Formula; Symmetry; Case; experimental value; Functional; Remark; Result
Ru-Co compound Ru₃Co₂; I4/mmm; +2.4% strain applied along the [001] axis; -; r2SCAN; doubtful: it relaxed to a cell whose proportions differ from the given one's by over 8%; "density of states within about 0.2 eV of the Fermi level 1.090 states/eV per atom; spin polarisation near the Fermi level -26.26 %; largest spin moment on one atom 2.036 μB; orbital moment of the most magnetic element 0.083 μB; energy relative to the unstrained cell 3.914 meV/atom; uniaxial stress, positive in tension 3.242 GPa"
Ba-Pt-Cd-Ga compound BaPtCdGa₂; I4̄m2; -2.25% strain applied along the [110] axis; -; LDA (VWN); -; density of states within about 0.2 eV of the Fermi level 0.652 states/eV per atom
Cu-In-Sn compound Cu₃In₂Sn₃; R3̄m; -; -; LDA; -; density of states within about 0.2 eV of the Fermi level 0.326 states/eV per atom
Heusler UNi₂In; -; biaxial ε_∥ = +1.2%, (001) plane; -; r2SCAN+rVV10; -; "density of states within about 0.2 eV of the Fermi level 1.399 states/eV per atom; mean Fermi velocity 1.932 10⁵ m/s; energy relative to the unstrained cell 3.774 meV/atom; mean in-plane stress, positive in tension 3.030 GPa"
Ti-W compound TiW₄; I4/m; -; -; LDA; -; density of states within about 0.2 eV of the Fermi level 0.527 states/eV per atom
Si₄CGe₃; P3m1; -; -; HSE06; -; density of states within about 0.2 eV of the Fermi level 0.077 states/eV per atom
HfCuIr₂Co₂Al₂; P4̄m2; +3% (001) biaxial strain, out-of-plane dimension fixed; -; PBEsol; -; "density of states within about 0.2 eV of the Fermi level 0.411 states/eV per atom; energy relative to the unstrained cell 31.70 meV/atom; mean in-plane stress, positive in tension 12.13 GPa"
Ta-Fe compound Ta₅Fe; P4/mmm; -; -; r2SCAN; -; "density of states within about 0.2 eV of the Fermi level 0.851 states/eV per atom; spin polarisation near the Fermi level 4.83 %; shear modulus (Hill average) 67.61 GPa; Young's modulus (Hill average) 182.4 GPa; elastic constant C11 285.9 GPa; elastic constant C12 160.3 GPa"
NbReSTe₃; P3m1; -; -; r2SCAN+rVV10; -; density of states within about 0.2 eV of the Fermi level 0.932 states/eV per atom
C40 vanadium disilicide; -; -; shear modulus = 147.9 GPa (single crystal, Hill average of measured single-crystal elastic constants), Young's modulus = 331 GPa, C11 = 357.8 GPa (experimental value quoted from Chu et al. 1996), C12 = 50.6 GPa (experimental value quoted from Chu et al. 1996), C13 = 68.1 GPa (experimental value quoted from Chu et al. 1996); PBEsol; -; "density of states within about 0.2 eV of the Fermi level 0.589 states/eV per atom; shear modulus (Hill average) 157.6 GPa; Young's modulus (Hill average) 369.5 GPa; elastic constant C11 395.3 GPa; elastic constant C12 62.19 GPa; elastic constant C13 79.23 GPa"
tantalum zinc bromide (Ta₂ZnBr₆); C2/m; lattice parameters set to Ta₂CdBr₆ values; -; vdW-DF-cx; -; density of states within about 0.2 eV of the Fermi level 0.305 states/eV per atom
Al-Ni-Cu compound AlNi₂Cu₅; C2/m; under 20 GPa pressure; -; r2SCAN; -; density of states within about 0.2 eV of the Fermi level 0.350 states/eV per atom
Ta3B4; Immm; +1.5% shear strain between [100] and [001]; -; MS0; -; density of states within about 0.2 eV of the Fermi level 0.261 states/eV per atom
Pd-Sn compound Pd₇Sn₃; C2/m; biaxial ε_∥ = +3%, (001) plane; -; optB86b-vdW; -; density of states within about 0.2 eV of the Fermi level 0.433 states/eV per atom
Ce-Ir-Al-Ga compound CeIrAl₄Ga₂; P4/mmm; -; -; rVV10; doubtful: a missing or small moment may come from starting with too little spin, or none; density of states within about 0.2 eV of the Fermi level 0.953 states/eV per atom
zirconium titanium germanide (ZrTi₃Ge₂); Fmm2; +2.4% [100] uniaxial strain, lateral dimensions fixed; -; PBEsol; -; "density of states within about 0.2 eV of the Fermi level 0.686 states/eV per atom; energy relative to the unstrained cell 7.235 meV/atom; uniaxial stress, positive in tension 5.508 GPa"
Ti-Mo-Ru compound Ti₅MoRu₄; P4/mmm; -; -; PBEsol; -; density of states within about 0.2 eV of the Fermi level 0.545 states/eV per atom
manganese nickel silicide (Mn₂NiSi); I4/mmm; -; -; WC; -; "density of states within about 0.2 eV of the Fermi level 0.753 states/eV per atom; spin polarisation near the Fermi level 27.64 %; largest spin moment on one atom 2.588 μB"
LuAu2; P6/mmm; +2.4% uniaxial strain along [0001]; -; WC; -; "density of states within about 0.2 eV of the Fermi level 0.601 states/eV per atom; mean Fermi velocity 5.993 10⁵ m/s; uniaxial stress, positive in tension 2.583 GPa"
antiperovskite tetramanganese nitride; -; -; ordered moment = 0.9 μB (for Mn, face-centre Mn site, antiparallel to corner Mn); r2SCAN+rVV10; -; "density of states within about 0.2 eV of the Fermi level 0.859 states/eV per atom; spin polarisation near the Fermi level -58.50 %; largest spin moment on one atom 3.954 μB"
TaB2; P6/mmm; on the lattice of CrB2; -; PBEsol; -; "density of states within about 0.2 eV of the Fermi level 0.206 states/eV per atom; mean Fermi velocity 11.99 10⁵ m/s; shear modulus (Hill average) 405.9 GPa; Young's modulus (Hill average) 1014 GPa; elastic constant C11 1143 GPa; elastic constant C12 350.2 GPa"
titanium vanadium oxide (TiVO₄); I4̄m2; -; -; r2SCAN; -; "density of states within about 0.2 eV of the Fermi level 0.527 states/eV per atom; spin polarisation near the Fermi level 99.97 %; largest spin moment on one atom 1.047 μB"
Ti₄C₃O; Cmmm; -; -; PBEsol+U; -; density of states within about 0.2 eV of the Fermi level 0.318 states/eV per atom
Nb6AlGaC2; Amm2; +2% biaxial strain in the (010) plane; -; PBEsol; doubtful: the average over energy may be far from the value at the Fermi level itself, and can even change the other way; density of states within about 0.2 eV of the Fermi level 0.448 states/eV per atom